tetragonal Ta₄VMn₅ in P4/mmm, tetragonal, -1% isotropic strain within the (001) plane | r²SCAN | strain normal to the (001) plane 0.537 %
monoclinic NaHO | LDA | volume 9.5 Å³ per atom [measured: volume 10.98 Å³/atom (diffraction)]
VAu4 in C2/m, +3.6% shear strain between [010] and [100] | HSE06 | calculated band gap 0.00 eV
orthorhombic Ga₆AlSb₃As₄ in Imm2, orthorhombic | vdW-DF2 | formation energy -0.28 eV per atom
rhombohedral Ta₄Se₃S₅ in R3m, rhombohedral | HISS+SOC | calculated band gap 0.00 eV
trigonal CoAgCu₂Al₆ in P3m1, trigonal | EAM (force field) (remark: without LO-TO splitting) | highest zone-center phonon frequency 312 cm⁻¹
tetragonal NbRuCu in I4mm, tetragonal | PBEsol | elastic constant C13 157.2 GPa | elastic constant C33 359.4 GPa | elastic constant C44 79.41 GPa | Poisson's ratio (Hill average) 0.376
rhombohedral Y₆MoO₁₂ in R3̄, rhombohedral | HSE06 | lattice constant a 9.726 Å | lattice constant c 9.304 Å | density 5.369 g/cm³ | mean distance to the nearest neighbour 2.084 Å
orthorhombic Pt₅Ru in Cmmm, orthorhombic | r²SCAN | density of states within about 0.2 eV of the Fermi level 1.501 states/eV per atom
tetragonal RuAl₂ in I4/mmm, tetragonal, uniaxial strain ε = -1% along [110] | TASK | reflectance at 589 nm 40.17 % | refractive index at 589 nm 4.346 | extinction coefficient at 589 nm 0.689 | refractive index at 193 nm 2.173 | extinction coefficient at 193 nm 2.442
Ru2NiAl2 in I4mm | WC | density of states within about 0.2 eV of the Fermi level 1.103 states/eV per atom
ZrTi6C2N5 in Cm, -2% uniaxial strain along [010] | LDA | density of states within about 0.4 eV of the Fermi level 0.337 states/eV per atom
C10H6P4O4 in Fmmm | r²SCAN+D3(BJ) | hole mass (harmonic mean over directions) 0.215 m_e
In2AlP3 in C2/m, +0.75% biaxial strain in the (001) plane | LDA | density of states within about 0.2 eV of the Fermi level 0.323 states/eV per atom
orthorhombic CaVB₃O₇ in Cmme, orthorhombic | PBE+U | net magnetic moment 0.00 μB per atom
Ag3In2 in Fddd | TASK | calculated band gap 0.00 eV
tetragonal Mo₄IrRhCu₂ in P4/mmm, tetragonal | PBEsol | density of states within about 0.2 eV of the Fermi level 1.135 states/eV per atom
trigonal TiVNbN₃ in P3m1, trigonal | LDA | volume 9.2 Å³ per atom
trigonal Ta₂CrGe₃C₆ in P3m1, trigonal, fixed Ta₂TiGe₃C₆ cell | r²SCAN | density of states within about 0.4 eV of the Fermi level 0.257 states/eV per atom | spin polarisation near the Fermi level 2.34 % | shear modulus (Hill average) 94.20 GPa | Young's modulus (Hill average) 237.7 GPa | elastic constant C11 336.3 GPa | elastic constant C12 90.91 GPa
orthorhombic Zn₂SnGeN₄ in Pmn2₁, orthorhombic, +1.5% isotropic strain within the (010) plane | r²SCAN | mean electron effective mass 0.12 electron masses
orthorhombic Mn₂B₂Ga in Cmmm, orthorhombic | PBEsol | density of states within about 0.2 eV of the Fermi level 0.602 states/eV per atom | spin polarisation near the Fermi level 28.70 % | largest spin moment on one atom 0.370 μB
cubic Fe₃Ga in Pm3̄n, cubic | v2-sregTM | density of states within about 0.2 eV of the Fermi level 0.486 states/eV per atom | spin polarisation near the Fermi level -12.37 % | largest spin moment on one atom 2.452 μB [measured: Fe3Ga (Fm-3m): ordered moment 2.5 μB (for Fe)]
orthorhombic Ca₄NiCo₃ in Pmm2, orthorhombic | PBEsol | net magnetic moment 0.32 μB per atom
trigonal NbMo₂S₃Se₃ in P3m1, trigonal | HSE12 | calculated band gap 0.00 eV